First-principles data

rev-vdW-DF2 gives CS2 (Pbcn) an average volume per atom of 26.0 Å^3/atom.
DFT-r2SCAN gives RbLiPb2S3 (Cm) (remark: doubtful: it relaxed to a cell whose proportions differ from the given one's by over 8%) an average volume per atom of 29.9 Å^3/atom.
CHGNet 0.3.0 (machine-learned potential) predicts that La4As2SSe2 (C2/m) has an average volume per atom of 29.9 Å^3/atom.
DFT-PBEsol predicts that LaNiO4 (P-1) has an average volume per atom of 12.8 Å^3/atom.
DFT-PBEsol gives PtTi4Al5 intermetallic (P4/m) an average volume per atom of 15.5 Å^3/atom.
BEEF-vdW predicts that Zr2Co2Sn intermetallic (P4/mbm) (+3% uniaxial strain along [001]) has an average volume per atom of 17.3 Å^3/atom.
DFT-PBEsol gives LaV2O6 (lanthanum vanadium oxide) (C2/m) (+1.5% biaxial strain in the (010) plane) an average volume per atom of 15.5 Å^3/atom.
HSE06+D3 gives C5H10N2S2 (C2/c) an average volume per atom of 9.1 Å^3/atom. As measured, it has a volume of 9.10 Å³/atom (120 K, diffraction).
DFT (LDA) predicts that 2H-TaS2 (P6_3/mmc) (+1% biaxial strain in the (0001) plane) has an average volume per atom of 18.2 Å^3/atom. Experiment gives unstrained TaS2 (P63/mmc) a volume of 19.18 Å³/atom (diffraction).
PET-OMat-S (machine-learned potential) gives chalcopyrite MgSiP2 (I-42d) (-1.5% uniaxial strain along [110]) an average volume per atom of 21.1 Å^3/atom. Experiment gives unstrained MgSiP2 (I-42d) a volume of 20.65 Å³/atom (diffraction).
HSE06+D3 predicts that C5FeO5 (C2/c) (at 1 GPa) has an average volume per atom of 14.6 Å^3/atom. In the lab, C5FeO5 (C2/c) at ambient pressure shows a volume of 16.01 Å³/atom (diffraction).
DFT-PBEsol gives ordered Rb0.5Li1.5S (C2/m) (+0.75% biaxial strain in the (100) plane) an average volume per atom of 20.5 Å^3/atom.
DFT-PBEsol predicts that Na2TlNbO4 (sodium thallium niobium oxide) (I-42m) has an average volume per atom of 16.3 Å^3/atom.
DFT-PBEsol gives Mg5Zr3 intermetallic (I4/mmm) an average volume per atom of 21.5 Å^3/atom.
DFT-PBEsol gives Nb5Si3 (niobium silicide) (I4/mcm) (-1.5% uniaxial strain along [100]) an average volume per atom of 15.7 Å^3/atom. When unstrained Nb5Si3 (I4/mcm) is measured, the volume is 15.91 Å³/atom (diffraction).
PET-MAD-S 1.6 (machine-learned potential) gives Ga2ZnPo4 (Fmm2) an average volume per atom of 32.9 Å^3/atom.
MACE-MPA-0 (machine-learned potential) gives KIrSe2 (R-3m) an average volume per atom of 23.4 Å^3/atom.
rev-vdW-DF2 gives Ni2PtTe3Se3 (R3) an average volume per atom of 21.0 Å^3/atom.
PET-OMat-S (machine-learned potential) gives TiPtNi2Si4 (titanium platinum nickel silicide) (Pm) an average volume per atom of 13.8 Å^3/atom.
rev-vdW-DF2 predicts that ordered Zr0.5Ti0.25Hf0.25S2 (P-3m1) has an average volume per atom of 21.4 Å^3/atom.
DFT-HSE06 predicts that ordered Li0.5Na0.5BiTi2O6 (Amm2) has an average volume per atom of 12.8 Å^3/atom.
DFT-PBEsol predicts that V2MoO8 (vanadium molybdenum oxide) (Cmm2) (-0.75% uniaxial strain along [100]) has an average volume per atom of 12.9 Å^3/atom. Measurements on unstrained V2MoO8 (Cmm2) find a volume of 13.18 Å³/atom (diffraction).
rev-vdW-DF2 gives MoW3S8 (Imm2) (-1% uniaxial strain along [100]) an average volume per atom of 17.8 Å^3/atom.
DFT-PBEsol predicts that NdGaO3 (Pnma) (+2% biaxial strain in the (001) plane) has an average volume per atom of 11.7 Å^3/atom. Experimentally, unstrained NdGaO3 (Pnma) has a volume of 11.44 Å³/atom (diffraction).